DFT results

At the DD-r²SCANH level, Sc3AlO6 [Cmc21] shows a theoretical widest band gap in the vicinity of the Fermi level of 7.083 eV and a theoretical electronic gap between occupied and empty levels of 7.083 eV. At the DFT-HSE06 level, M-YNbO$_{4}$ shows a theoretical widest band gap in the vicinity of the Fermi level of 5.145 eV and a theoretical electronic gap between occupied and empty levels of 5.145 eV. When YNbO4 (C2/c) is measured, the band gap is 4.56 eV (monoclinic fergusonite, powder, 300 K, diffuse reflectance). At the HISS level, orthorhombic LaGaO$_{3}$ [Pnma] shows a theoretical widest band gap in the vicinity of the Fermi level of 6.566 eV and a theoretical electronic gap between occupied and empty levels of 6.566 eV. Experiment gives it a band gap of 4.4 eV (orthorhombic perovskite). At the HSE06+D3(BJ) level, a neutral vacancy on the tellurium sublattice in Au1 In1 Te2 [Pbcn] (32-atom cell) shows a theoretical widest band gap in the vicinity of the Fermi level of 0.776 eV and a theoretical electronic gap between occupied and empty levels of 0.776 eV. At the DFT-HSE06 level, a lead-for-bismuth substitution (site 2 of 2) in a sheet of Bi4 Ge1 Sn1 Te8 (1 in 8) shows a theoretical widest band gap in the vicinity of the Fermi level of 0.916 eV and a theoretical electronic gap between occupied and empty levels of 0.000 eV. According to DD-r²SCANH, Ca substituting for Sr in SrAgP [P63/mmc] (1 in 18) has a theoretical widest band gap in the vicinity of the Fermi level of 1.064 eV and a theoretical electronic gap between occupied and empty levels of 1.064 eV. According to DFT-HSE06, I5 In4 Tl1 [C2/m] has a theoretical widest band gap in the vicinity of the Fermi level of 1.885 eV and a theoretical electronic gap between occupied and empty levels of 1.885 eV. At the DFT-r2SCAN level, a palladium-for-calcium substitution in cubic CaSiO$_{3}$ perovskite (1 in 8) (remark: doubtful: the cell's symmetry or starting geometry may have kept it from a lower structure) shows a theoretical widest band gap in the vicinity of the Fermi level of 4.108 eV and a theoretical electronic gap between occupied and empty levels of 0.000 eV.